{"formula": "Sb2O3", "sg": "P31c", "experiment": "Sb2O3 (Pccn): highest zone-centre phonon 683.3 cm⁻¹ (powder, Raman)", "xc": "PET-OMat-S+D3(BJ) (machine-learned potential)", "remark": "without LO-TO splitting", "highest phonon wavenumber at q = 0 (without LO–TO splitting) [1/cm]": 587}
{"formula": "Cs2SrPb2Se4", "sg": "C2/m", "xc": "r2SCAN+rVV10", "cell volume per atom [Å³/atom]": 36}
{"formula": "NaLi2AcP2", "sg": "P-3m1", "xc": "r2SCAN", "low-frequency dielectric constant": 22}
{"formula": "GaSb", "sg": "Pa-3", "experiment": "GaSb (F-43m): formation enthalpy -41.8 kJ/mol (298 K)", "xc": "HSE06", "remark": "doubtful: it includes the strain energy of another functional's geometry", "enthalpy of formation [eV atom⁻¹]": -0.1}
{"formula": "Y3LuCo4", "sg": "Cm", "xc": "PET-MAD-S 1.6 (machine-learned potential)", "frequency of the lowest Γ-point optical mode (negative values denote imaginary frequencies) [1/cm]": 86.26}
{"formula": "Mn2CoGa", "sg": "F-43m", "case": "+1.2% biaxial strain in the (001) plane", "experiment": "unstrained Mn2CoGa (F-43m): saturation moment per atom 0.5125 μB (polycrystal, 5 K, SQUID VSM magnetisation)", "xc": "LDA", "remark": "doubtful", "total magnetic moment per atom [μ_B/atom]": 0.5}
{"formula": "Zn2ZrO4", "sg": "Imma", "xc": "PBEsol", "electron band mass [m0]": 0.33}
{"formula": "Rb2PdTeSe", "sg": "Imm2", "xc": "PBEsol", "bulk elastic modulus [GPa]": 26}
{"formula": "NbCoGa2", "sg": "P4/mmm", "case": "-2% uniaxial strain along [100]", "xc": "r2SCAN+rVV10", "density of states N(E) averaged over approximately EF ± 0.2 eV [states/eV per atom]": 0.404, "avg. Fermi velocity vF [10⁵ m/s]": 4.892, "spin polarisation in the vicinity of the Fermi level [%]": -0.86, "maximum local spin moment [Bohr magnetons]": 0.794}
{"formula": "In2SiGeO6", "sg": "P31m", "xc": "r2SCAN", "orientationally averaged effective hole mass (harmonic average) [m0]": 0.962, "maximum zone-centre phonon frequency ω_max of the modelled cell [1/cm]": 848.9, "mixing energy relative to InGeO3 and InSiO3 in the P-31m structure [meV per atom]": -13.69}
{"formula": "CdGaAsSe", "sg": "R3m", "xc": "evGW0@r2SCAN", "calculated smallest direct gap [eV]": 1.232}
{"formula": "WNbSi2", "sg": "P4mm", "xc": "PET-OMAD-S (machine-learned potential)", "enthalpy of formation [eV atom⁻¹]": -0.4}
{"formula": "ScGaAl2N4", "sg": "Cm", "case": "-2% uniaxial strain along [001]", "xc": "DD-RSH-CAM", "calculated smallest direct gap [eV]": 5.130}
{"formula": "BeTe", "sg": "P4_2/mnm", "xc": "PET-MAD-S 1.6 (machine-learned potential)", "cell volume per atom [Å³/atom]": 24}
{"formula": "KNa2As", "sg": "Fm-3m", "xc": "LDA", "frequency of the lowest Γ-point optical mode (negative values denote imaginary frequencies) [1/cm]": 105.6}
{"formula": "CsNO3", "sg": "R3m", "experiment": "CsNO3 (P31): density 3.69 g/cm³ (298 K)", "xc": "PBEsol", "volumetric mass density [g/cm³]": 3.162, "avg. NN distance rNN [angstrom]": 1.631, "cell length a [angstrom]": 5.858, "average Cs-site bond length (9 nearest neighbors) [angstrom]": 3.158}